Computed values

compound, space group, case, method, remark, result, measured
C₈H₁₈N₂Se₄, C2/m, -, ωB97X, -, calculated band gap 6.45 eV, -
NiPt₃Si₈, Pm3̄m, -1.2% biaxial strain in the (110) plane, BLYP, -, density of states within about 0.4 eV of the Fermi level 0.307 states/eV per atom, -
Zr4Ti4ZnAg3, I4mm, -, rVV10, -, density of states within about 0.4 eV of the Fermi level 0.981 states/eV per atom, -
Ge₅S₄Se₆, C2/m, -, r²SCAN+D3(BJ), -, volume 21.6 Å³ per atom, -
AuRhO2, P63/mmc, -, N12, -, hole mass (harmonic mean over directions) 3.543 m_e; shear modulus (Hill average) 53.97 GPa; Young's modulus (Hill average) 147.4 GPa; elastic constant C11 251.8 GPa; elastic constant C12 113.4 GPa, -
MnHgF₂, C2/m, -, PBEsol, -, largest spin moment on one atom 4.437 μB, -
KLiSn₄Cl₁₀, I422, -, r2SCAN, -, lattice constant a 7.872 Å; lattice constant c 13.91 Å; density 3.372 g/cm³; mean distance to the nearest neighbour 2.706 Å, -
TaNb₆VC₄, P3m1, -, r2SCAN, -, density 8.465 g/cm³; mean distance to the nearest neighbour 2.171 Å; lattice constant a 3.106 Å; lattice constant c 19.67 Å; mean distance from the V site to its 3 nearest neighbours 2.082 Å, -
YAgCuSn, F-43m, -, rSCAN, -, density of states within about 0.2 eV of the Fermi level 0.303 states/eV per atom, -
S, Cmme, -, r²SCAN+D3(BJ)+SOC, -, mean electron mass 0.26 electron masses, -
Co₂Ni₂Cu₃, Imm2, at 4 GPa, HSE06, -, net moment 0.75 μB per atom, -
Rh3Cu2, R-3m, -, r2SCAN, doubtful: two programs disagree under PBEsol, lattice constant c 31.84 Å, -
NaAgTa₂N₄, P1, -, CHGNet 0.3.0 (machine-learned potential), -, volume 15.9 Å³ per atom, -
CaCuAs, I41md, -, PBEsol, -, density of states within about 0.2 eV of the Fermi level 0.302 states/eV per atom, -
Sc₃GaAl₃P₇, R3m, -, r2SCAN, -, energy of formation -0.84 eV per atom, -
Ti₂TaSiGe₅, C2, -, PBEsol, -, volume 15.3 Å³ per atom, -
Ga2Al4N5P, P3m1, -, LDA, -, calculated band gap 0.00 eV, -
RuNi₆Cu, P4/mmm, -, OFR2, doubtful: it includes the strain energy of another functional's geometry, energy of formation 0.07 eV per atom, -
Hf₂ZrSe₄Te₂, P3̄m1, +1% biaxial strain in the (0001) plane, r²SCAN+D3(BJ), -, "energy relative to the unstrained cell 1.745 meV/atom; mean in-plane stress, positive in tension 1.135 GPa", -
InYTe2, Cccm, -, HSE06, -, calculated band gap 0.00 eV, -
TiGeO₄, I4̄, -, HSE06, -, calculated band gap 6.19 eV, -
C₉H₁₁NO₃, P1, -, HSE06+D3(BJ), -, volume 9.2 Å³ per atom, "volume = 9.32 Å³/atom (173 K, diffraction)"
TaNbC2, Cm, on the lattice of TaNbN2, revTPSS, -, density of states within about 0.2 eV of the Fermi level 0.635 states/eV per atom, -
Mn₂Au₃, I4/mmm, -, PBEsol, -, density of states within about 0.2 eV of the Fermi level 0.441 states/eV per atom; spin polarisation near the Fermi level -27.70 %; largest spin moment on one atom 3.792 μB; orbital moment of the most magnetic element -0.008 μB, -
GeHfO₃, Pm3̄m, -, r2SCAN, -, mean electron mass 0.30 electron masses, -
CaRuPb₂O₆, R3̄, +4.5% uniaxial strain along [1-100], HSE06, -, net moment 0.20 μB per atom, -
Ni₃Au, P6₃/mmc, -, AM05, -, volume 12.0 Å³ per atom, -
NiN₄H₆O₄, C2/m, at 2 GPa, rev-vdW-DF2, doubtful, mean electron mass 1.94 electron masses, -
AuPTe₂, Pm, -, r²SCAN+D3(BJ), doubtful: two programs disagree under rev-vdW-DF2, lattice constant b 3.607 Å, -
PuRu₂, P6₃/mmc, -, r2SCAN, doubtful; without LO-TO splitting, top optical phonon 258 cm⁻¹, -
L10 TiIr, -, +3.6% shear strain between [001] and [100], PBEsol, -, density of states within about 0.2 eV of the Fermi level 0.964 states/eV per atom; mean Fermi velocity 4.364 10⁵ m/s; energy relative to the unstrained cell 4.639 meV/atom; shear stress 2.859 GPa, -
La₂HfRh₄Ge₃, P4̄m2, -1% biaxial strain in the (100) plane, r²SCAN-L, -, calculated band gap 0.00 eV, -